First-principles data

- cubic actinium gallium oxide (AcGaO3) (space group Pm-3m): G0W0 with spin-orbit coupling theoretical energy gap 5.57 eV
- sp-beryllium phosphorus nitride: HSE theoretical energy gap 5.14 eV
- rhombohedral neodymium thulium oxide (Nd3TmO6) (space group R-3): HSE (remark: 4f levels left out) theoretical energy gap 5.52 eV
- orthorhombic barium magnesium telluride (BaMgTe2) (space group Pnma): r2SCAN+rVV10 theoretical energy gap 1.59 eV
- Mg4TeSe2S (space group I-42m): HSE theoretical energy gap 3.37 eV
- tetragonal CdHg2TeSe2 (space group I-4m2): HSEsol (remark: without spin-orbit coupling) theoretical energy gap 0.16 eV
- rhombohedral Cs2BaTe2O6 (space group R-3m): r²SCAN theoretical energy gap 3.91 eV
- monoclinic potassium copper thorium sulfide (K2Cu2ThS4) (space group C2/m): HSE theoretical energy gap 2.09 eV; vs measured: band gap = 2.17 eV (optical measurement)